{"formula": "PbSn3O4", "case": "freestanding sheet, uniaxial strain of -1.2% parallel to the shortest primitive vector", "xc": "HSE06@PBE", "remark": "doubtful", "EA [eV]": 1.93}
{"formula": "HfZrS4", "sg": "P2/m", "case": "+2% biaxial strain in the (100) plane", "xc": "PBE+D3(BJ)", "lowest optical phonon frequency at Γ (imaginary shown as negative) [cm^-1]": 59.76}
{"formula": "K2TaNbO6", "sg": "P4/mmm", "case": "+4.5% [100] uniaxial strain, lateral dimensions fixed", "xc": "PET-OMat-S (machine-learned potential)", "remark": "without LO-TO splitting", "highest-frequency Γ mode without LO–TO splitting [cm^-1]": 772}
{"formula": "NiTiCl6", "sg": "R3", "xc": "rev-vdW-DF2", "largest single-site spin moment (m_max) [Bohr magnetons]": 1.388}
{"formula": "Ag2Se (disilver selenide)", "sg": "Fm-3m", "xc": "DFT-LDA", "atomic volume [A^3/atom]": 20.0, "experiment": "Ag2Se (P212121): volume = 19.80 Å³/atom (diffraction)"}
{"formula": "ZrSeTe", "case": "freestanding sheet, +1.5% in-plane biaxial strain", "xc": "r²SCAN", "remark": "doubtful", "ionization potential (IP) [eV]": 5.27}
{"formula": "GeSb2S4", "sg": "I-4m2", "case": "fixed GeSb2Se4 cell", "xc": "r²SCAN", "computed E_g [eV]": 0.00}
{"formula": "MnVGaSn2", "sg": "Cmce", "xc": "GGA-PBE", "unit-cell parameter a [Å]": 5.596, "b-axis lattice constant [Å]": 18.77, "cell length c [Å]": 6.772}